Calculated properties

According to r2SCAN, BiSbIn2O6 [Pmn2_1] has an a of 8.063 Å, a unit-cell parameter b of 6.117 Å, a unit cell dimension c of 5.519 Å, a volumetric mass density of 8.008 g/cm^3, a ⟨d_NN⟩ of 2.109 Å and a shortest bond length from Bi to its first coordination sphere of 2.147 Å.

At the r2SCAN level, In3Ga2Al2As7 [I-4m2] shows an a of 4.137 Å, a unit cell dimension c of 41.11 Å, a volumetric mass density of 5.014 g/cm^3 and a ⟨d_NN⟩ of 2.515 Å.

According to r2SCAN, ordered ZnS0.5Te0.5 [R3m] has an a of 4.074 Å, a unit cell dimension c of 19.97 Å, a volumetric mass density of 5.039 g/cm^3, a ⟨d_NN⟩ of 2.414 Å, a shortest bond length from Zn to its first coordination sphere of 2.321 Å and a longest Zn–X distance (X = first-shell neighbor) of 2.638 Å.

According to PBEsol, CrFe2Pd2 [Fmmm] (remark: doubtful) has an a of 3.718 Å, a unit-cell parameter b of 3.716 Å, a unit cell dimension c of 18.09 Å, a volumetric mass density of 10.01 g/cm^3, a ⟨d_NN⟩ of 2.530 Å and a mean interatomic distance between chromium and its 8 nearest neighbouring atoms of 2.469 Å.

According to r2SCAN, BaSr2ZnSi2O8 [P-3m1] has an a of 5.507 Å, a unit cell dimension c of 7.029 Å, a volumetric mass density of 5.057 g/cm^3, a ⟨d_NN⟩ of 1.851 Å, a shortest bond length from O to its first coordination sphere of 1.600 Å and a longest O–X distance (X = first-shell neighbor) of 1.643 Å.

At the r2SCAN level, MgZr2Rh [P4mm] (uniaxial strain ∥ [110]: +1.5%) shows an a of 3.271 Å, a unit cell dimension c of 7.394 Å, a volumetric mass density of 6.501 g/cm^3, a ⟨d_NN⟩ of 2.838 Å, a shortest bond length from Zr to its first coordination sphere of 2.736 Å and a longest Zr–X distance (X = first-shell neighbor) of 3.807 Å.

According to r2SCAN, InAsO4 [I4_1/amd] has an a of 6.836 Å, a unit cell dimension c of 6.203 Å, a volumetric mass density of 5.815 g/cm^3 and a ⟨d_NN⟩ of 1.774 Å.

At the r2SCAN level, Mg6ZrS8 [Fm-3m] shows an a of 10.42 Å, a volumetric mass density of 2.898 g/cm^3 and a ⟨d_NN⟩ of 2.586 Å.

According to r2SCAN, chalcopyrite ZnGeN2 ((001)-plane biaxial strain: +1%) has an a of 4.603 Å, a unit cell dimension c of 8.656 Å, a volumetric mass density of 6.013 g/cm^3, a ⟨d_NN⟩ of 1.914 Å, a shortest bond length from N to its first coordination sphere of 1.869 Å and a longest N–X distance (X = first-shell neighbor) of 2.047 Å.

At the r2SCAN level, Tl2ZrCl4IBr [Cm] ((001)-plane biaxial strain: +3%) shows an a of 13.56 Å, a unit-cell parameter b of 7.398 Å, a unit cell dimension c of 7.249 Å, a volumetric mass density of 4.721 g/cm^3, a ⟨d_NN⟩ of 2.735 Å and a shortest bond length from Cl to its first coordination sphere of 2.468 Å.

At the r2SCAN level, PdSb2 [Pnnm] (uniaxial strain ∥ [010]: -2.4%) shows an a of 5.443 Å, a unit-cell parameter b of 6.423 Å, a unit cell dimension c of 4.067 Å, a volumetric mass density of 8.175 g/cm^3, a ⟨d_NN⟩ of 2.636 Å and a shortest bond length from Sb to its first coordination sphere of 2.636 Å. In the lab, unstrained PdSb2 (pyrite, Pa-3) shows a density of 8.625 g/cm³ (298 K).

At the r²SCAN+rVV10 level, ordered WSe1.5Te0.5 [P3m1] ((0001)-plane biaxial strain: -3%) shows an a of 3.255 Å, a unit cell dimension c of 13.61 Å, a volumetric mass density of 9.733 g/cm^3, a ⟨d_NN⟩ of 2.548 Å, a shortest bond length from Te to its first coordination sphere of 2.693 Å and a longest Te–X distance (X = first-shell neighbor) of 2.693 Å.

At the r2SCAN level, ordered Mg0.5Zn0.5Se [P-4m2] (at p = 6 GPa) shows an a of 3.974 Å, a unit cell dimension c of 5.675 Å, a volumetric mass density of 4.588 g/cm^3, a ⟨d_NN⟩ of 2.423 Å, a shortest bond length from Se to its first coordination sphere of 2.404 Å and a longest Se–X distance (X = first-shell neighbor) of 2.480 Å.

According to HSE06, Sr2ScSbO6 [C2/m] has an a of 9.820 Å, a unit-cell parameter b of 5.678 Å, a unit cell dimension c of 5.706 Å, a volumetric mass density of 5.608 g/cm^3, a ⟨d_NN⟩ of 2.097 Å and a ∠(a, c) of the conventional cell of 125.4 deg. In the lab, Sr2ScSbO6 (tetragonal) shows a density of 5.49 g/cm³.

At the r2SCAN level, La2NiZn [Amm2] ((001)-plane biaxial strain: -1.5%) shows an a of 4.495 Å, a unit-cell parameter b of 3.861 Å, a unit cell dimension c of 11.67 Å, a volumetric mass density of 6.592 g/cm^3, a ⟨d_NN⟩ of 2.786 Å and a shortest bond length from Ni to its first coordination sphere of 2.615 Å.

According to r2SCAN, Ag2CdSnS4 [Pm] (uniaxial strain ∥ [100]: +3%) has an a of 6.983 Å, a unit-cell parameter b of 3.996 Å, a unit cell dimension c of 7.167 Å, a volumetric mass density of 4.775 g/cm^3, a ⟨d_NN⟩ of 2.451 Å and a shortest bond length from S to its first coordination sphere of 2.388 Å. As measured, unstrained Ag2CdSnS4 (orthorhombic, Cmc21) has a density of 4.9521 g/cm³ (X-ray density).

According to r2SCAN, CaZrGeO5 [C2/c] has an a of 6.841 Å, a unit-cell parameter b of 9.148 Å, a unit cell dimension c of 7.455 Å, a volumetric mass density of 4.397 g/cm^3, a ⟨d_NN⟩ of 1.882 Å and a ∠(a, c) of the conventional cell of 113.2 deg.

According to HSE06, sodalite-type Ca4Al6O13 has an a of 8.798 Å, a volumetric mass density of 2.585 g/cm^3 and a ⟨d_NN⟩ of 1.868 Å. Measurements on it find a = 8.821 Å (powder diffraction) and a density of 2.5 g/cm³ (sodalite type, single crystal, directly measured density).

According to r2SCAN, Ga3AlP3As [Amm2] has an a of 3.897 Å, a unit-cell parameter b of 7.795 Å, a unit cell dimension c of 11.02 Å, a volumetric mass density of 4.009 g/cm^3 and a ⟨d_NN⟩ of 2.374 Å.

At the r2SCAN level, InBN2 [P-4m2] (at 3 GPa) shows an a of 2.919 Å, a unit cell dimension c of 4.646 Å, a volumetric mass density of 6.446 g/cm^3, a ⟨d_NN⟩ of 1.776 Å, a shortest bond length from N to its first coordination sphere of 1.666 Å and a longest N–X distance (X = first-shell neighbor) of 1.666 Å.

At the r2SCAN level, Ca2CuN2 [I4/mmm] shows an a of 3.531 Å, a unit cell dimension c of 12.28 Å, a volumetric mass density of 3.724 g/cm^3 and a ⟨d_NN⟩ of 2.047 Å.

According to r2SCAN, SrCa5O6 [C2/m] (-1.5% biaxial strain in the (001) plane) has an a of 5.865 Å, a unit-cell parameter b of 10.16 Å, a unit cell dimension c of 5.986 Å, a volumetric mass density of 3.783 g/cm^3, a ⟨d_NN⟩ of 2.363 Å and a shortest bond length from Sr to its first coordination sphere of 2.477 Å.

At the PBEsol level, Ag3SnF7 [Cm] (at p = 8 GPa) (remark: doubtful) shows an a of 7.522 Å, a shortest bond length from Ag to its first coordination sphere of 2.316 Å and a longest Ag–X distance (X = first-shell neighbor) of 2.529 Å.

At the HSE06 level, BSi2As [I-42d] ((001)-plane biaxial strain: +1.5%) shows an a of 5.152 Å, a unit cell dimension c of 9.932 Å, a volumetric mass density of 3.575 g/cm^3, a ⟨d_NN⟩ of 2.127 Å, a shortest bond length from As to its first coordination sphere of 2.404 Å and a longest As–X distance (X = first-shell neighbor) of 2.404 Å.